compound & symmetry & system & functional & volume per atom [Å^3/atom] & expt. \\
\hline
UCo4Sn & F-43m & - & HISS & 13.2 & - \\
Ni5Co2Cu4 intermetallic & Cm & - & EAM (force field) & 11.3 & - \\
In4AsSb3 & Pmm2 & - & r2SCAN & 33.5 & - \\
vacancy-ordered double perovskite Rb2SnCl6 & Fm-3m & - & AM05 & 31.3 & volume = 28.94 Å³/atom (diffraction) \\
beryllium mercury sulfide BeHg3S4 & P-43m & - & r2SCAN & 22.6 & - \\
Pt3Ni2CuAl6 & Cmmm & - & PET-OMat-S (machine-learned potential) & 13.7 & - \\
copper gold aluminum selenide CuAuAl2Se4 & I-4 & under 1 GPa & r2SCAN & 22.5 & - \\
indium gallium antimonide In4GaSb5 & R-3m & - & PBEsol & 26.6 & - \\
TaRhAuZn intermetallic & I-4m2 & - & PET-OMat-S (machine-learned potential) & 15.7 & - \\
EuCoZn3 & Pm-3m & at 15 GPa & MACE-MPA-0 (machine-learned potential) & 17.0 & - \\
lanthanum indium silicide La2InSi2 & C2/m & - & r2SCAN & 26.0 & - \\
SrScAg2Ga2 intermetallic & P-3m1 & uniaxial [0001] strain of +0.75% & PBEsol & 21.6 & - \\
Na2HF & P4/mmm & - & LDA & 12.1 & - \\
BaLu2O4 & Fd-3m & - & r2SCAN & 16.8 & - \\
nickel tungsten oxide NiWO4 & P2/c & uniaxial [010] strain of +3% & HSE06 & 10.9 & unstrained NiWO4 (P2/c): volume = 10.65 Å³/atom (diffraction) \\
nickel gallium sulfide NiGa2S4 & C2/m & -1.5% equibiaxial strain in (001) & rev-vdW-DF2 & 19.0 & - \\
B2 ScRh & - & - & PET-OMat-S (machine-learned potential) & 16.9 & volume = 16.45 Å³/atom (diffraction) \\
ScTaN2O & P4mm & under 10 GPa & HSE12s+SOC & 12.5 & - \\
CH4N2O & Pnma & under 4 GPa & HSE06+D3 & 6.9 & - \\
Zr3TiS8 & P-43m & - & LDA & 19.2 & - \\
copper molybdenum oxide Cu6MoO8 & Pm-3 & uniaxial [110] strain of -1.2% & r2SCAN & 10.8 & - \\
Y2PdZn intermetallic & P4/mmm & - & AM05 & 21.3 & - \\
Nb2SSeTe2 & P3m1 & 0% unlike-species pairs, P3m1 ordering & rVV10 & 24.9 & - \\
zirconium boride ZrB12 & Fm-3m & - & PBEsol & 7.7 & volume = 7.82 Å³/atom (293 K, diffraction) \\